Q: What does r²SCAN give for MgZnPbMnO6 (R3)?
A: The largest local spin magnetic moment μ$_{spin}$ is 2.845 μB.

Task: estimate the PBEsol result for SrFeBi2O6 (R3) (spins up-up-down).
Answer: largest local spin magnetic moment μ$_{spin}$ 3.731 μB and energy difference E − E(ferromagnetic start) 4.452 meV per Fe atom

Task: estimate the PBEsol+SOC result for CrBrI$_2$ (Cmcm, orthorhombic) (remark: not the ground state).
Answer: largest local spin magnetic moment μ$_{spin}$ 2.984 μB and largest absolute orbital contribution to an atom's magnetic moment 0.060 μB

Task: estimate the rev-vdW-DF2 result for CrSiSe$_3$ (R-3, rhombohedral).
Answer: largest local spin magnetic moment μ$_{spin}$ 2.957 μB

Q: What does B3LYP give for Rb$_2$NaFeBr$_6$ (Immm, orthorhombic) (all spins aligned parallel)?
A: The largest local spin magnetic moment μ$_{spin}$ is 3.937 μB.

Q: What does PBEsol give for Cs$_2$FeF$_5$ (P4/mmm, tetragonal) (at the lattice parameters of Rb$_2$FeF$_5$)?
A: The largest local spin magnetic moment μ$_{spin}$ is 4.048 μB.

Measurements on MnF2 (P42/mnm) find an ordered moment of 5 μB (rutile, for Mn).
Q: What does PBEsol give for rutile MnF$_2$ (P4$_2$/mnm, tetragonal)?
A: The largest local spin magnetic moment μ$_{spin}$ is 4.416 μB.

Task: estimate the AM05+SOC result for CuSiO$_3$ (Pmma, orthorhombic) (biaxial ε$_∥$ = -1.6%, (001) plane) (remark: not the ground state).
Answer: largest local spin magnetic moment μ$_{spin}$ 0.624 μB and largest absolute orbital contribution to an atom's magnetic moment 0.065 μB

Experimentally, Pb2CoTeO6 (P21/c) has an ordered moment of 2.43 μB (for Co, at 5 K, by neutron diffraction, on a powder).
Task: estimate the PBEsol+SOC result for Pb$_2$CoTeO$_6$ (R-3, rhombohedral) (uniaxial [0001] strain of +3.6%).
Answer: largest local spin magnetic moment μ$_{spin}$ 2.573 μB and largest absolute orbital contribution to an atom's magnetic moment 0.205 μB

Q: What does r²SCAN give for Sc$_3$CoIn$_2$ (P4/mmm, tetragonal) (at a pressure of 15 GPa) (remark: doubtful)?
A: The largest local spin magnetic moment μ$_{spin}$ is 1.118 μB.

Task: estimate the rVV10 result for NiTeMoO$_6$ (P2$_1$2$_1$2, orthorhombic) (remark: not the ground state).
Answer: largest local spin magnetic moment μ$_{spin}$ 1.592 μB

Task: estimate the LDA result for VPtS4 (Cm) (spins parallel).
Answer: largest local spin magnetic moment μ$_{spin}$ 0.723 μB

Task: estimate the HSE12 result for K$_2$BaMnV$_2$O$_8$ (P-3m1, trigonal) (biaxial ε$_∥$ = -1%, (11-20) plane).
Answer: largest local spin magnetic moment μ$_{spin}$ 4.566 μB

Q: What does PBE0-1/3 give for BaLaNiSbO$_6$ (Cm, monoclinic) (at a pressure of 4 GPa)?
A: The largest local spin magnetic moment μ$_{spin}$ is 1.771 μB.

Task: estimate the mBEEF result for Mg$_4$MnSTe$_4$ (I-4, tetragonal).
Answer: largest local spin magnetic moment μ$_{spin}$ 4.431 μB

Q: What does LDA give for ReCo$_3$ (P6$_3$/mmc, hexagonal)?
A: The largest local spin magnetic moment μ$_{spin}$ is 0.003 μB.

Q: What does LDA give for Hf2MnSe3S3 (Cm)?
A: The largest local spin magnetic moment μ$_{spin}$ is 3.097 μB.

Q: What does r²SCAN give for MoClI$_3$ (P6$_3$mc, hexagonal) (at the lattice parameters of HfClI$_3$)?
A: The largest local spin magnetic moment μ$_{spin}$ is 1.622 μB.

Experiment gives LaFeO3 (orthorhombic perovskite, Pnma) an ordered moment of 4.6 μB (for Fe).
Q: What does r²SCAN give for LaFeO$_3$ (R-3c, rhombohedral) (collinear uudd ordering)?
A: The largest local spin magnetic moment μ$_{spin}$ is 4.035 μB.

Task: estimate the mBEEF result for PbMn4Se2Te3 (I-4m2).
Answer: largest local spin magnetic moment μ$_{spin}$ 4.516 μB

Q: What does HSE06 give for MoTlOCl$_4$ (C2, monoclinic) (+3% [001] uniaxial strain, lateral dimensions fixed)?
A: The largest local spin magnetic moment μ$_{spin}$ is 0.865 μB.

Task: estimate the HSE06 result for PdCo3 (P63/mmc) (spins 120° order).
Answer: largest local spin magnetic moment μ$_{spin}$ 2.154 μB

Task: estimate the HSE06 result for NiAlCl$_6$ (C2/m, monoclinic) (biaxially strained by +4.5% in the (100) plane, cell otherwise fixed).
Answer: largest local spin magnetic moment μ$_{spin}$ 1.066 μB

Q: What does PBEsol give for SrMnSn (P4/nmm, tetragonal)?
A: The largest local spin magnetic moment μ$_{spin}$ is 3.616 μB.

Q: What does HSE06 give for CrPd5Te (P4/mmm) (at 4 GPa)?
A: The largest local spin magnetic moment μ$_{spin}$ is 3.801 μB.

Q: What does v2-sregTM give for RaCrS$_2$ (P4/nmm, tetragonal) (↑↓↑↓ spin stacking of (110) planes)?
A: The largest local spin magnetic moment μ$_{spin}$ is 3.358 μB.

Q: What does rev-vdW-DF2 give for FeTeCl7 (P1)?
A: The largest local spin magnetic moment μ$_{spin}$ is 3.682 μB.

Task: estimate the r²SCAN result for CuZnS$_2$O$_8$ (C2/m, monoclinic) (biaxial ε$_∥$ = +1.5%, (001) plane).
Answer: largest local spin magnetic moment μ$_{spin}$ 0.740 μB, ΔE vs. the undeformed cell 2.702 meV per atom and mean in-plane stress σ$_∥$ (positive = tensile) 2.567 GPa

Task: estimate the HSE12 result for monoclinic Li2Te3U (C2/m).
Answer: largest local spin magnetic moment μ$_{spin}$ 2.030 μB

Q: What does mBJ give for PbMn2F6 (P-31m)?
A: The largest local spin magnetic moment μ$_{spin}$ is 4.637 μB.

Task: estimate the DD-r²SCANH result for IrSi$_4$O$_{10}$ (P4/ncc, tetragonal) (at the lattice parameters of CoSi$_4$O$_{10}$).
Answer: largest local spin magnetic moment μ$_{spin}$ 1.609 μB

Q: What does HSE06 give for Hf$_2$TiCrN$_4$ (Pmm2, orthorhombic) (biaxial ε$_∥$ = +0.8%, (100) plane)?
A: The largest local spin magnetic moment μ$_{spin}$ is 3.074 μB.